We ran DFT-r2SCAN on SrNbO3 (space group C2221) and found that its volume is 13.7 Å³ per atom. In the lab, SrNbO3 (Pnma) shows a volume of 13.07 Å³/atom (diffraction).
We ran DFT-r2SCAN on ZnGeO3 (space group R-3) and found that its volume is 9.9 Å³ per atom.
When Zr4Mn3Fe2Ni2Ru (space group Amm2) is calculated with DFT-r2SCAN, the volume is 15.1 Å³ per atom.
We ran DFT-r2SCAN on Er3O4I (space group P4/mmm) and found that its volume is 17.3 Å³ per atom.
We ran r²SCANh on PdCd15Ge8Si8P32 (space group P-4) and found that its volume is 21.5 Å³ per atom.
When Ba6Hf3O10(O2)2 (space group C2/c) is calculated with r²SCAN+rVV10, the volume is 15.5 Å³ per atom.
We ran DFT-r2SCAN on ZnBe15Se16 (space group C2/m) and found that its volume is 16.2 Å³ per atom.
We ran DFT-r2SCAN on Zr24Sn7PoO64 (space group P-43m) and found that its volume is 11.3 Å³ per atom.
When ordered Mg0.5Cd0.5Te (space group P-4m2) is calculated with r²SCAN+rVV10, the volume is 34.0 Å³ per atom.
When WMoGaB2 (space group Pmmn) is calculated with DFT-r2SCAN, the volume is 11.1 Å³ per atom.
When tetragonal TaRu is calculated with DFT-r2SCAN, the volume is 15.7 Å³ per atom. Experimentally, it has a volume of 15.79 Å³/atom (diffraction).
We ran r²SCAN+rVV10 on Na2Ba3HgPo2Te2 (space group R-3m) and found that its volume is 37.6 Å³ per atom.
When Na2Nb3O6 (space group P63/mcm) is calculated with DFT-r2SCAN, the volume is 12.0 Å³ per atom.
We ran DFT-r2SCAN on TiCu2Si2 (space group I4/mmm) and found that its volume is 13.4 Å³ per atom.
We ran DFT-r2SCAN on MgNi2H3 (space group Cmce) and found that its volume is 7.6 Å³ per atom.
When Zn7B36N36 (space group Cm) is calculated with DFT-r2SCAN, the volume is 12.2 Å³ per atom.
When Y12Co35AlB24 (space group Cmmm) is calculated with DFT-r2SCAN, the volume is 10.8 Å³ per atom.
We ran DFT (LDA) on Zr2SiAsSeS (space group P-4m2) and found that its volume is 17.4 Å³ per atom.
When Mo3AsTe3 (space group P63/m) is calculated with r²SCAN+rVV10, the volume is 22.2 Å³ per atom.
We ran DFT-r2SCAN on Au2Ti2Ta2N3 (space group R-3m) and found that its volume is 12.6 Å³ per atom.
We ran DFT-r2SCAN on TlMgF3 (space group Fd-3m) and found that its volume is 15.0 Å³ per atom.
When Sc2Hf3GeSe10 (space group P-1) is calculated with DFT-r2SCAN, the volume is 26.0 Å³ per atom.
We ran DFT-r2SCAN on Ru2Si (space group P-62m) and found that its volume is 13.4 Å³ per atom.
When Th2CAs (space group R-3m) is calculated with r²SCAN+rVV10, the volume is 22.9 Å³ per atom.